With PBEsol, we obtain for Ac₂SeTeH₂ in P3̄m1, #164 an elastic modulus C13 of 41.40 GPa, an elastic modulus C33 of 104.8 GPa, an elastic modulus C44 of 48.41 GPa, a Poisson's ratio νH in the Hill approximation of 0.231, a longitudinal sound velocity vl (polycrystalline) of 3.913 km/s and a transverse acoustic velocity vT in polycrystalline form of 2.316 km/s. With PBEsol, we obtain for MgZn₃SeTe₃ in R3m, #160 (on the lattice of MgCd3SeTe3) an elastic modulus C13 of 7.07 GPa, an elastic modulus C33 of 51.13 GPa, an elastic modulus C44 of 16.41 GPa, a Poisson's ratio νH in the Hill approximation of 0.174, a longitudinal sound velocity vl (polycrystalline) of 3.282 km/s and a transverse acoustic velocity vT in polycrystalline form of 2.062 km/s. Calculations on Ca₂AuO₂I in R3̄m, #166 with r²SCAN yield an elastic modulus C13 of 31.26 GPa, an elastic modulus C33 of 108.0 GPa, an elastic modulus C44 of 15.40 GPa, a Poisson's ratio νH in the Hill approximation of 0.324, a longitudinal sound velocity vl (polycrystalline) of 3.990 km/s and a transverse acoustic velocity vT in polycrystalline form of 2.037 km/s. With PBEsol, we obtain for Bi₂CuAgO₄ in P6̄m2, #187 an elastic modulus C13 of 93.51 GPa, an elastic modulus C33 of 201.1 GPa, an elastic modulus C44 of 7.25 GPa and a Poisson's ratio νH in the Hill approximation of 0.417. With PBEsol, we obtain for Fe₅Ga in P4/mmm, #123 (on the lattice of Fe5Si) (remark: doubtful: it relaxed to a cell whose proportions differ from the given one's by over 8%) an elastic modulus C13 of 199.6 GPa, an elastic modulus C33 of 311.9 GPa, an elastic modulus C44 of 152.1 GPa, a highest spin magnetic moment among all atomic sites of 2.099 μB and a Poisson's ratio νH in the Hill approximation of 0.301. Calculations on Al₄AsSb₃ in R3m, #160 with PBEsol yield an elastic modulus C13 of 31.33 GPa, an elastic modulus C33 of 110.8 GPa, an elastic modulus C44 of 26.87 GPa, a Poisson's ratio νH in the Hill approximation of 0.273, an empirically estimated Vickers hardness of 4.587 GPa and a longitudinal sound velocity vl (polycrystalline) of 4.868 km/s. Calculations on WCu₂Al in P4/mmm, #123 with PBEsol yield an elastic modulus C13 of 164.6 GPa, an elastic modulus C33 of 205.3 GPa, an elastic modulus C44 of 154.7 GPa, a Poisson's ratio νH in the Hill approximation of 0.302, a longitudinal sound velocity vl (polycrystalline) of 5.335 km/s and a transverse acoustic velocity vT in polycrystalline form of 2.842 km/s. Calculations on TiNiAgAl in F4̄3m, #216 with HSE12s yield an elastic modulus C13 of 129.6 GPa, an elastic modulus C33 of 144.8 GPa, an elastic modulus C44 of 73.29 GPa and a Poisson's ratio νH in the Hill approximation of 0.391. With PBEsol, we obtain for KSnP in P63mc an elastic modulus C13 of 15.98 GPa, an elastic modulus C33 of 47.18 GPa, an elastic modulus C44 of 17.12 GPa, a Poisson's ratio νH in the Hill approximation of 0.236, a longitudinal sound velocity vl (polycrystalline) of 4.003 km/s and a transverse acoustic velocity vT in polycrystalline form of 2.352 km/s. With vdW-DF-cx, we obtain for NiS₂ (nickel disulfide) in P3̄m1, #164 an elastic modulus C13 of 38.76 GPa, an elastic modulus C33 of 74.03 GPa, an elastic modulus C44 of 29.17 GPa and a Poisson's ratio νH in the Hill approximation of 0.266. Calculations on BaSnCl4 in P4/mmm with r²SCAN yield an elastic modulus C13 of 22.95 GPa, an elastic modulus C33 of 67.88 GPa, an elastic modulus C44 of 4.79 GPa, a Poisson's ratio νH in the Hill approximation of 0.373, a longitudinal sound velocity vl (polycrystalline) of 3.728 km/s and a transverse acoustic velocity vT in polycrystalline form of 1.680 km/s. Calculations on Fe3Al2Ga in P-3m1 with LDA yield an elastic modulus C13 of 102.2 GPa, an elastic modulus C33 of 420.3 GPa, an elastic modulus C44 of 97.47 GPa, a highest spin magnetic moment among all atomic sites of 0.710 μB, an E_MAE (easy axis > 0) of 0.006 meV per atom and a magnetocrystalline anisotropy energy density (positive for an easy axis) of 0.091 MJ/m³. With PBEsol, we obtain for B₆Bi in R3̄m, #166 an elastic modulus C13 of 42.21 GPa, an elastic modulus C33 of 301.3 GPa, an elastic modulus C44 of 118.3 GPa, a Poisson's ratio νH in the Hill approximation of 0.185, a longitudinal sound velocity vl (polycrystalline) of 7.196 km/s and a transverse acoustic velocity vT in polycrystalline form of 4.474 km/s. Calculations on Pd₂AuAl in P4/mmm, #123 with PBEsol yield an elastic modulus C13 of 163.3 GPa, an elastic modulus C33 of 212.6 GPa, an elastic modulus C44 of 81.93 GPa, a Poisson's ratio νH in the Hill approximation of 0.365, a longitudinal sound velocity vl (polycrystalline) of 4.519 km/s and a transverse acoustic velocity vT in polycrystalline form of 2.080 km/s. Calculations on SrNi₂O₆ in P3̄1m, #162 (on the lattice of SrPt2O6) with PBEsol yield an elastic modulus C13 of 22.86 GPa, an elastic modulus C33 of 58.45 GPa, an elastic modulus C44 of 25.39 GPa, a highest spin magnetic moment among all atomic sites of 0.345 μB, a Poisson's ratio νH in the Hill approximation of 0.226 and a longitudinal sound velocity vl (polycrystalline) of 4.696 km/s. With PBEsol, we obtain for Co2FeB2 in P4/mbm an elastic modulus C13 of 260.6 GPa, an elastic modulus C33 of 365.7 GPa, an elastic modulus C44 of 173.1 GPa, a highest spin magnetic moment among all atomic sites of 1.587 μB, an E_MAE (easy axis > 0) of -0.023 meV per atom and a magnetocrystalline anisotropy energy density (positive for an easy axis) of -0.451 MJ/m³. Calculations on Sr₂ZrO₂Te₂ in I4/mmm, #139 with LDA yield an elastic modulus C13 of 24.01 GPa, an elastic modulus C33 of 74.21 GPa, an elastic modulus C44 of 34.82 GPa, a Poisson's ratio νH in the Hill approximation of 0.211, a longitudinal sound velocity vl (polycrystalline) of 4.639 km/s and a transverse acoustic velocity vT in polycrystalline form of 2.806 km/s. Calculations on Co₂B (dicobalt boride) in I4/mcm, #140 with r²SCAN yield an elastic modulus C13 of 195.2 GPa, an elastic modulus C33 of 392.3 GPa, an elastic modulus C44 of 122.4 GPa, a highest spin magnetic moment among all atomic sites of 1.452 μB, a Poisson's ratio νH in the Hill approximation of 0.293 and a longitudinal sound velocity vl (polycrystalline) of 7.430 km/s. As measured, it has an ordered moment of 0.76 μB (tetragonal I4/mcm, for Co, magnetization). With PBEsol, we obtain for Li2NbVS4 in P-6m2 an elastic modulus C13 of 39.33 GPa, an elastic modulus C33 of 138.8 GPa, an elastic modulus C44 of 54.99 GPa, a Poisson's ratio νH in the Hill approximation of 0.208, a longitudinal sound velocity vl (polycrystalline) of 6.529 km/s and a transverse acoustic velocity vT in polycrystalline form of 3.966 km/s. Calculations on Mg₃Be₃Se₅Te in P3m1, #156 with PBEsol yield an elastic modulus C13 of 34.60 GPa, an elastic modulus C33 of 120.3 GPa, an elastic modulus C44 of 14.73 GPa, a Poisson's ratio νH in the Hill approximation of 0.328, a longitudinal sound velocity vl (polycrystalline) of 4.709 km/s and a transverse acoustic velocity vT in polycrystalline form of 2.384 km/s. Calculations on AuPb in P6₃/mmc, #194 with PBEsol yield an elastic modulus C13 of 58.94 GPa, an elastic modulus C33 of 131.2 GPa, an elastic modulus C44 of 25.68 GPa, a Poisson's ratio νH in the Hill approximation of 0.390, a longitudinal sound velocity vl (polycrystalline) of 2.681 km/s and a transverse acoustic velocity vT in polycrystalline form of 1.137 km/s. With r²SCAN, we obtain for Rb₄CdAs₂ in R3̄m, #166 an elastic modulus C13 of 6.84 GPa, an elastic modulus C33 of 33.69 GPa, an elastic modulus C44 of 3.99 GPa, a Poisson's ratio νH in the Hill approximation of 0.303, a longitudinal sound velocity vl (polycrystalline) of 2.624 km/s and a transverse acoustic velocity vT in polycrystalline form of 1.395 km/s. Calculations on GaCoF₆ in R3̄, #148 with PBEsol yield an elastic modulus C13 of 30.47 GPa, an elastic modulus C33 of 118.2 GPa, an elastic modulus C44 of 57.01 GPa, a highest spin magnetic moment among all atomic sites of 3.090 μB, a Poisson's ratio νH in the Hill approximation of 0.088 and a longitudinal sound velocity vl (polycrystalline) of 4.537 km/s. Calculations on FeCoF₆ in R3̄, #148 with PBEsol yield an elastic modulus C13 of 18.26 GPa, an elastic modulus C33 of 94.56 GPa, an elastic modulus C44 of 35.79 GPa, a highest spin magnetic moment among all atomic sites of 3.801 μB, a Poisson's ratio νH in the Hill approximation of 0.021 and a longitudinal sound velocity vl (polycrystalline) of 3.963 km/s.